LDA gives Ga2BiAs (R3m, rhombohedral) a cell volume per atom of 26 A^3/atom.

HSE predicts that Ge2Sn4Se5Te (P3m1, trigonal) (-1.5% (11-20) biaxial strain, out-of-plane dimension fixed) has a computed electronic band gap of 0.3 eV.

r²SCAN gives Mg5SSeTe3 (R3m) (+1.6% uniaxial strain along [0001], other dimensions held) a min. optical phonon freq. at Γ (imag. as negative) of 30.05 cm^-1, a relative permittivity εr (electronic contribution, averaged over directions) of 4.662, a n∞ (orientational average) of 2.159 and a Δn (ne − no) of -0.005.

SevenNet-l3i5 (machine-learned potential) predicts that BaCoIrCu (Cm) has a max. Γ phonon freq. (computed cell) of 258.6 cm^-1 and a mixing energy relative to BaIr2Cu and BaCo2Cu in the R3m structure of 10.74 meV/atom.

SevenNet-l3i5 (machine-learned potential) predicts that Pd5Mn (Cmmm, orthorhombic) has a min. optical phonon freq. at Γ (imag. as negative) of 118.9 cm^-1.

r²SCAN gives MgSnO3 (R32, rhombohedral) an E_form of -2.3 eV/atom.

Measurements on unstrained SrNbNO2 (perovskite, I4/mcm) find a band gap of 1.8 eV (powder, UV-vis diffuse reflectance spectroscopy). r²SCAN0 predicts that SrNbNO2 (I4cm) (+1% uniaxial strain along [110]) has a computed electronic band gap of 3.7 eV.

GFN1-xTB (tight binding) gives Al3BP4 (Amm2) a cell volume per atom of 19 A^3/atom.

HSE predicts that CrMo2Ru6Si3 (Immm, orthorhombic) (remark: doubtful: the cell isn't fully relaxed) has a cell volume per atom of 13 A^3/atom.

r²SCAN predicts that Na3CdH5 (I4/mcm, tetragonal) has a computed electronic band gap of 3.6 eV.

HSE predicts that AlBNP (Pmc21) has a computed electronic band gap of 1.6 eV.

HSEsol gives Sc2N (R-3m, rhombohedral) a DOS within ~0.2 eV of EF of 0.566 states/eV per atom.

LDA predicts that Sn6STe5 (P-3m1, trigonal) has a min. optical phonon freq. at Γ (imag. as negative) of 16.17 cm^-1.

r²SCAN gives KRhF6 (R-3, rhombohedral) (under 20 GPa pressure) a volume change of -27.36 %.

r²SCAN gives Ru2IrNi2Al5 (P4mm) (+3% uniaxial strain along [100]) a λ of 0.294 and an electronic mean free path ℓ at 300 K of 11.87 nm.

GGA-PBEsol gives In7PSb6 (I-4m2, tetragonal) a compression modulus of 45 GPa.

r²SCAN predicts that ZrTi3C4 (Cmmm, orthorhombic) has a bulk resistivity at room temperature of 16 μΩ-cm.

HSE predicts that MnRh (Pm-3m, cubic) (+0.8% equibiaxial strain in (110)) has a computed electronic band gap of 0.0 eV.

PET-MAD-S 1.6 (machine-learned potential) predicts that rock-salt TiC (Fm-3m) (+2% uniaxial strain along [111], other dimensions held) has a min. optical phonon freq. at Γ (imag. as negative) of 446.8 cm^-1.

r²SCAN gives GaSbO4 (P21/c, monoclinic) a computed electronic band gap of 2.0 eV.

r²SCAN predicts that KMgTeI (P3m1, trigonal) has an electron band mass of 0.24 mₑ.

LDA gives RbBiSTe (R3m, rhombohedral) an E_form of -0.8 eV/atom.

vdW-DF3-opt2 gives Zr2Zn3Ga (Pmm2) (remark: doubtful: it includes the strain energy of another functional's geometry) an E_form of -0.4 eV/atom.

HSE gives RbGaH4 (F-43m, cubic) (in the CsGaH4 lattice) a computed electronic band gap of 6.0 eV.

GGA-PBEsol predicts that Zr3RhAl3Sn2 (P-62m, hexagonal) has an E_form of -0.6 eV/atom.

r²SCAN+SOC predicts that Hf3In2Al (P4/mmm) has a cell volume per atom of 20 A^3/atom.

PET-MAD-S 1.6 (machine-learned potential) predicts that HfPtAuCu (I-4m2, tetragonal) has a compression modulus of 172 GPa.

r²SCAN predicts that SnTiSi2O7 (C2) has a cell volume per atom of 12 A^3/atom.

PET-OMat-S (machine-learned potential) gives Ba2CoIn (R3m, rhombohedral) a min. optical phonon freq. at Γ (imag. as negative) of 45.86 cm^-1.

PBEsol+DMFT gives CdNiOS (P4/nmm, tetragonal) a largest lasting magnetic moment of any d shell in the paramagnetic regime of 1.703 μB and a highest instantaneous on-site magnetic moment of the d electrons of 1.779 μB.

GGA-PBEsol predicts that RbLiCaTe2 (I-4m2, tetragonal) has a compression modulus of 15 GPa.

PET-OMat-S (machine-learned potential) gives InGa3N3As (Cm, monoclinic) (+1% equibiaxial strain in (010)) a min. optical phonon freq. at Γ (imag. as negative) of 74.99 cm^-1.